{"compound": "Co2FeMn", "space_group": "P2/m, monoclinic", "system": "under uniaxial strain of +1% in the [100] direction", "method": "GGA-PBE", "remark": "doubtful", "N(E) within ~0.2 eV of E_F [states/eV per atom]": 0.987}
{"compound": "silver subfluoride (Ag2F)", "space_group": "P-3m1", "method": "GGA-PBEsol", "N(E) within ~0.2 eV of E_F [states/eV per atom]": 0.122, "Voigt–Reuss–Hill shear modulus [GPa]": 29.47, "aggregate Young's modulus Y (VRH) [GPa]": 81.42, "single-crystal elastic constant C11 [GPa]": 139.7, "single-crystal elastic constant C12 [GPa]": 77.45, "single-crystal elastic constant C13 [GPa]": 101.6}
{"compound": "Cd5SeTe4", "space_group": "I4/mmm, tetragonal", "system": "under uniaxial strain of +1% in the [110] direction", "method": "GGA-PBEsol", "N(E) within ~0.2 eV of E_F [states/eV per atom]": 0.440, "total energy per atom referenced to zero strain [meV atom⁻¹]": 0.646, "uniaxial stress (tension positive) [GPa]": 0.836}
{"compound": "Hf3ZrN4", "space_group": "C2/m", "system": "-3% uniaxial strain along [010]", "method": "r²SCAN", "N(E) within ~0.2 eV of E_F [states/eV per atom]": 0.280, "total energy per atom referenced to zero strain [meV atom⁻¹]": 12.90, "uniaxial stress (tension positive) [GPa]": -11.80}
{"compound": "rocksalt CrN", "method": "revPBE", "remark": "not the ground state", "N(E) within ~0.2 eV of E_F [states/eV per atom]": 1.212, "Fermi-surface average of v_F [10⁵ m/s]": 2.314, "spin polarization near the Fermi level [%]": 65.17, "largest local spin magnetic moment μ_spin [μB]": 2.054, "observed": "ordered moment = 2.4 μB (for Cr, in the orthorhombic phase below the Néel point, by neutron diffraction)"}
{"compound": "P2PdZr", "space_group": "P4/nmm, tetragonal", "method": "GGA-PBE", "N(E) within ~0.2 eV of E_F [states/eV per atom]": 0.532}
{"compound": "W2C", "space_group": "P-31m", "system": "+2.4% biaxial strain in the (10-10) plane", "method": "GGA-PBE", "N(E) within ~0.2 eV of E_F [states/eV per atom]": 0.614}
{"compound": "HfZr", "space_group": "P-6m2, hexagonal", "method": "GGA-PBE", "N(E) within ~0.2 eV of E_F [states/eV per atom]": 0.909, "Fermi-surface average of v_F [10⁵ m/s]": 3.104}